Formula & Symmetry & expt. & Functional & E_form [eV/atom] \\
\hline
Co2MnSn & Fm-3m & formation enthalpy = -62.41 kJ/mol, or -0.1617 eV/atom (powder, 298 K, high-temperature direct synthesis calorimetry) & DFT-r2SCAN & -0.1 \\
ThNI & P4/nmm & - & r²SCAN+D4 & -2.1 \\
manganese germanium diphosphide & I4̄2d, #122 & - & DFT-r2SCAN & -0.3 \\
LiCoPO4 & Pnma & - & r²SCAN+U & -2.3 \\
BiBrI₂ & Immm, #71 & - & r²SCAN+rVV10 & -0.6 \\
PtAuO4 & Cmmm & - & DFT-r2SCAN & -0.2 \\
GaNbNi & Cmcm, #63 & - & DFT-r2SCAN & -0.4 \\
CrVO4-type InPO4 & Cmcm & - & r²SCAN+rVV10 & -2.3 \\